First-principles data

- NiAl2 in No. 12, (001) biaxial strain, ε = -0.75%: EAM (force field) ΔE vs. the undeformed cell 1.227 meV/atom, mean in-plane stress (negative in compression) -1.897 GPa
- Al2PAs in No. 160, uniaxially strained by +3% along [0001], zero transverse strain: DFT-PBE nearest-neighbor distance averaged over all atoms 2.441 Å, min. Al–1NN distance 2.430 Å, maximum first-shell Al–neighbour separation r_max 2.529 Å
- Mg2ZrHfS6 in No. 146: DFT-PBE E_form -1.5 eV atom⁻¹
- RuP2 in No. 58, at the lattice parameters of RuAs2: DFT-PBEsol calculated Eg 0.5 eV [measured: unstrained RuP2 (Pnnm): optical gap = 0.8 eV (298 K)]
- La2LuAlO6 in No. 148, (0001) biaxial strain, ε = -1.5%: DFT-PBE strain component in the direction normal to (0001) 1.235 %
- W2MoSi6 in No. 21, (100) biaxial strain, ε = +1.2%: PET-OMat-S (machine-learned potential) ΔE vs. the undeformed cell 5.525 meV/atom, mean in-plane stress (negative in compression) 5.220 GPa
- AlPbO2 in P63/mmc: MACE-MPA-0 (machine-learned potential) average volume per atom 18 Å³/atom
- InAlSb2 in P3m1, P3m1 order with 33% unlike pairs: PET-MAD-S 1.6 (machine-learned potential) average volume per atom 32 Å³/atom
- Tl3SbS3 in No. 160, uniaxial strain ε = +0.75% along [11-20]: DFT-PBEsol (remark: without LO-TO splitting) highest-frequency Γ mode without LO–TO splitting 304 cm⁻¹ [measured: unstrained Tl3SbS3 (R3m): highest zone-centre phonon = 326 cm⁻¹ (powder, 77 K, infrared absorption)]
- ZnPbPAs in No. 156: PET-OMAD-S (machine-learned potential) E_form 0.1 eV atom⁻¹
- Ru3Ga in No. 139: DFT (LDA) average volume per atom 13 Å³/atom
- HfMoFe2Sb2 in No. 160, (0001) biaxial strain, ε = +0.5%: DFT-PBEsol calculated Eg 0.4 eV
- Ta2Ru2RhCo3 in No. 12: DFT-PBEsol mean density of states in a window of roughly ±0.2 eV centred on EF 1.001 states/eV per atom
- Mg3Ni20P6 in No. 225: DFT-PBE E_form -0.5 eV atom⁻¹
- FeCu in No. 166: EAM (force field) compression modulus 134 GPa
- AlGa3N4 in No. 8, +1.5% [001]/[010] shear strain: DFT (LDA) nearest-neighbor distance averaged over all atoms 1.905 Å, min. Ga–1NN distance 1.919 Å, maximum first-shell Ga–neighbour separation r_max 1.943 Å
- InAlN2 in No. 156: DFT (LDA) (remark: doubtful) static dielectric constant κ 10
- Y12Ni6Pb in No. 204: DFT-PBE magnetic moment per atom 0.0 Bohr magnetons per atom
- hexagonal TiB2: DFT (LDA) mean density of states in a window of roughly ±0.2 eV centred on EF 0.121 states/eV per atom
- AlNbP2Cl2 in No. 10: DFT-PBE (remark: doubtful) mean density of states in a window of roughly ±0.2 eV centred on EF 0.584 states/eV per atom
- ZnSiN2 in R3m: PBE+D3(BJ) a-axis length 3.060 Å, unit cell dimension c 15.56 Å, crystallographic density Dx 4.797 g cm⁻³, nearest-neighbor distance averaged over all atoms 1.779 Å, min. N–1NN distance 1.650 Å, maximum first-shell N–neighbour separation r_max 2.099 Å
- NbCoSi in No. 189, +1.12% [0001]/[1-100] shear strain: DFT (LDA) mean density of states in a window of roughly ±0.2 eV centred on EF 0.841 states/eV per atom, ΔE vs. the undeformed cell 0.787 meV/atom, shear stress σs 1.755 GPa
- BiSbSe3 in No. 10: PBE+D3(BJ) energy difference ΔE with respect to the R3m arrangement having 33% dissimilar-atom pairs -2.866 meV/atom
- Mg3ZnO4 in Cmmm, -0.8% uniaxial strain along [010]: WC (remark: doubtful) harmonic average of the effective mass of holes over crystal directions 1.537 m₀